DFT results

| Crystal | Space group | System | Method | Remark | Result | expt. |
|---|---|---|---|---|---|---|
| AlAs2Ga2P | P3m1 | - | r²SCAN | - | static dielectric constant 11.8 | - |
| SrAl4 intermetallic | I4/mmm | ε_[001] = +1.5%, uniaxial | GGA-PBE | without LO-TO splitting | highest zone-center phonon 350 cm-1 | - |
| Co2MoAl intermetallic | Fm-3m | - | GGA-PBEsol | - | density of states within about 0.2 eV of the Fermi level 1.029 states/eV per atom; mean Fermi velocity 2.207 10⁵ m/s; spin polarisation near the Fermi level 1.81 %; largest spin moment on one atom 1.055 μB; Drude plasma energy (mean over directions) 4.231 eV; resistivity times mean free path, ρλ (mean over directions) 8.493 10⁻¹⁶ Ω m² | - |
| AuBiS2 | Amm2 | - | GGA-PBEsol | - | formation energy -0.11 eV/atom | - |
| barium tin oxide (BaSnO3) | P63/mmc | - | rigid-ion Morse (force field) | - | volume 16.9 Å³/atom | BaSnO3 (Pm-3m): volume = 13.87 Å³/atom (diffraction) |
| cadmium cobalt selenide (CdCoSe2) | Cm | - | DFT-LDA | - | largest spin moment on one atom 1.745 μB | - |
| KLaFeTaO6 | F-43m | - | PW91 | doubtful: the cells may be in different spin or electronic states, so their differences needn't come from the stated change | magnetic moment 0.22 μB/atom | - |
| GeSi3 | Cm | ε_[001] = -2%, uniaxial | PBE0 | - | calculated smallest direct gap 1.649 eV | - |
| tungsten molybdenum nitride (WMo3N4) | P63mc | +2% equibiaxial strain in (0001), other strain components zero | WC | - | density of states within about 0.4 eV of the Fermi level 0.395 states/eV per atom | - |
| scandium indium nitride (ScInN2) | P3m1 | - | GGA-PBE | - | calculated smallest direct gap 1.387 eV | - |
| In7PAs5Sb | R3m | - | PET-OMAD-S (machine-learned potential) | - | lowest optical phonon at the zone centre (negative if imaginary) 23.10 cm⁻¹ | - |
| ferberite (FeWO4) | P2/c | -2% uniaxial strain along [001] | GGA-PBEsol | - | volume 10.7 Å³/atom | unstrained FeWO4 (P2/c): volume = 11.31 Å³/atom (diffraction) |
| C2HfSi | R3m | - | HSE06@PBE | - | calculated band gap 2.09 eV | - |
| InAuCu intermetallic | Imma | - | GGA-PBE | - | formation energy -0.06 eV/atom | - |
| ZrTiO4 | P-4m2 | - | GW (G₀W₀@PBEsol) | - | calculated band gap 3.95 eV | ZrTiO4 (alloy, Pbcn): band gap = 3.65 eV (diffuse reflectance at room temperature) |
| LiCaHGeO4 | P21 | - | PBE+D3(BJ) | - | hole mass (harmonic mean over directions) 1.775 m_e | - |